{"compound": "SrCaSi", "space_group": "F-43m", "method": "PBEsol", "E_form [eV per atom]": -0.39}
{"compound": "Au3Ta", "space_group": "P4/mmm", "method": "LDA", "theoretical band gap E_g [eV]": 0.00}
{"compound": "Ru3WN4", "space_group": "Pmm2", "method": "MACE-MPA-0 (machine-learned potential)", "V/N [A^3/atom]": 10.1}
{"compound": "TiTaMoAl", "space_group": "Cmm2", "method": "PET-OMAD-S (machine-learned potential)", "V/N [A^3/atom]": 16.1}
{"compound": "HfTiGe2C4", "space_group": "P3m1", "method": "HSE06", "C33 [GPa]": 344.5, "C44 [GPa]": 27.67, "ν (Hill average)": 0.335}
{"compound": "Ga2Si2O7", "space_group": "C2/m", "method": "PBEsol", "E_form [eV per atom]": -2.41}
{"compound": "LiNiRhTa", "space_group": "I-4m2", "system": "using the TaRhNiCu cell parameters", "method": "r2SCAN+rVV10", "density of states within about 0.2 eV of the Fermi energy [states/eV per atom]": 0.513, "average Fermi velocity [10⁵ m/s]": 4.544, "highest spin moment of any atom [μB]": 0.000}
{"compound": "In3GaNAs3", "space_group": "R3m", "method": "r2SCAN", "E_form [eV per atom]": -0.03}
{"compound": "GaCu2Ti", "space_group": "P4/mmm", "method": "PET-MAD-S 1.6 (machine-learned potential)", "G_VRH [GPa]": 43.34, "E_VRH [GPa]": 116.0, "relative energy vs. the Fm-3m polymorph [meV atom⁻¹]": 110.3, "ν (Hill average)": 0.338, "longitudinal sound velocity v_l (polycrystalline) [km s⁻¹]": 4.868, "shear sound speed (polycrystalline) [km s⁻¹]": 2.409}
{"compound": "MoZrN", "space_group": "P4/nmm", "method": "HSE06", "C33 [GPa]": 468.2, "C44 [GPa]": 126.6, "ν (Hill average)": 0.255, "longitudinal sound velocity v_l (polycrystalline) [km s⁻¹]": 7.548, "shear sound speed (polycrystalline) [km s⁻¹]": 4.328, "Θ_D (elastic) [K]": 604.9}
{"compound": "TaCrSrBaO6", "space_group": "F-43m", "system": "at 6 GPa", "method": "MACE-MPA-0 (machine-learned potential)", "remark": "not the ground state; without LO-TO splitting", "ω_max(Γ) [cm^-1]": 831}
{"compound": "Ni5Pt3Al2", "space_group": "Pm", "method": "r2SCAN+rVV10", "E_form [eV per atom]": -0.41}
{"compound": "Sr4Sb2O", "space_group": "I4mm", "method": "PBEsol", "theoretical band gap E_g [eV]": 0.90}
{"compound": "Co5Cr", "space_group": "P4/mmm", "method": "MEAM (force field)", "G_VRH [GPa]": 71.41, "E_VRH [GPa]": 190.9, "C11 [GPa]": 319.3, "C12 [GPa]": 111.7, "C13 [GPa]": 159.1, "C33 [GPa]": 258.5}
{"compound": "MgFePt2", "space_group": "P4/mmm", "system": "+1% biaxial strain in the (001) plane, other dimensions held", "method": "HSE06", "total magnetic moment per atom [Bohr magnetons per atom]": 1.02}
{"compound": "Nb4Ti", "space_group": "R-3m", "method": "PET-OMat-S (machine-learned potential)", "E_form [eV per atom]": 0.02}
{"compound": "TaIn2AsO8", "space_group": "Cmmm", "method": "r2SCAN", "remark": "doubtful", "CBM effective mass [m_0]": 0.59}
{"compound": "ordered Ga0.4Al0.6P0.6As0.4", "space_group": "Imm2", "method": "LDA", "remark": "doubtful: it includes the strain energy of another functional's geometry", "E_form [eV per atom]": -0.47}
{"compound": "Au2Hf", "space_group": "P6/mmm", "system": "using the HfCu2 cell parameters", "method": "r2SCAN", "minimum optical phonon frequency ω_min at the Γ point (imaginary modes negative) [cm^-1]": -36.30}
{"compound": "zinc-blende Si0.5Ge0.5", "system": "+3.6% shear deformation between [001] and [110]", "method": "GFN1-xTB (tight binding)", "theoretical band gap E_g [eV]": 0.19, "measured": "Si0.5Ge0.5 (alloy, amorphous): optical gap = 1.43 eV (film, hydrogenated a-Si,Ge:H, about 50 at.% Ge, magnetron sputtered, Tauc plot)"}
{"compound": "AgSrAs", "space_group": "P-6m2", "method": "r2SCAN", "density of states within about 0.4 eV of the Fermi energy [states/eV per atom]": 0.142, "highest phonon frequency at q = 0 for the cell used in the calculation [cm^-1]": 207.9}
{"compound": "ZnCo2ZrHf", "space_group": "Imm2", "system": "+2.25% strain along [010], no Poisson relaxation", "method": "HSE12s", "density of states within about 0.2 eV of the Fermi energy [states/eV per atom]": 0.568, "strain energy [meV atom⁻¹]": 6.287, "uniaxial stress (tension positive) [GPa]": 5.714}
{"compound": "Li2RbAs", "space_group": "R3m", "method": "LDA", "remark": "doubtful: it includes the strain energy of another functional's geometry", "E_form [eV per atom]": -0.59}
{"compound": "tetragonal zircon BVO", "space_group": "I41/amd", "system": "+3% axial strain in the [001] direction", "method": "r2SCAN", "strain energy [meV atom⁻¹]": 7.908, "uniaxial stress (tension positive) [GPa]": 5.792}
{"compound": "In2AlCo4Ge", "space_group": "Pmmm", "method": "r2SCAN+rVV10", "V/N [A^3/atom]": 13.3}
{"compound": "AlAuHf", "space_group": "F-43m", "system": "+1% biaxial strain in (001), no Poisson relaxation", "method": "WC", "theoretical smallest direct gap [eV]": 0.642}
{"compound": "ordered Mg0.5Hg0.25Zn0.25Te", "space_group": "Pmm2", "system": "-0.8% (100) biaxial strain", "method": "r2SCAN+D3(BJ)", "remark": "without LO-TO splitting", "ω_max(Γ) [cm^-1]": 271}
{"compound": "InSc2N3", "space_group": "Immm", "system": "-1.6% (010) biaxial strain", "method": "PBEsol", "minimum optical phonon frequency ω_min at the Γ point (imaginary modes negative) [cm^-1]": 150.2, "average lattice thermal conductivity at room temperature [W/(m·K)]": 16.23, "direction-averaged lattice contribution to the thermal conductivity at room temperature with every element isotopically pure [W/(m·K)]": 16.24}
{"compound": "Zn2AgCa", "space_group": "R3m", "method": "PET-MAD-S 1.6 (machine-learned potential)", "C44 [GPa]": 16.80, "ν (Hill average)": 0.283, "longitudinal sound velocity v_l (polycrystalline) [km s⁻¹]": 3.571, "shear sound speed (polycrystalline) [km s⁻¹]": 1.964, "Θ_D (elastic) [K]": 235.8}
{"compound": "BiBaO2I", "space_group": "I4mm", "method": "PBEsol", "V/N [A^3/atom]": 23.7, "measured": "BiBaO2I (Cmcm): volume = 24.69 Å³/atom (diffraction)"}
{"compound": "scheelite-type calcium tungstate", "system": "+2% strain along [001], no Poisson relaxation", "method": "optB88-vdW", "strain energy [meV atom⁻¹]": 2.024, "uniaxial stress (tension positive) [GPa]": 2.400}
{"compound": "Ca3Zn3BiSb2H3", "space_group": "R3", "method": "PBEsol", "remark": "without LO-TO splitting", "ω_max(Γ) [cm^-1]": 1345}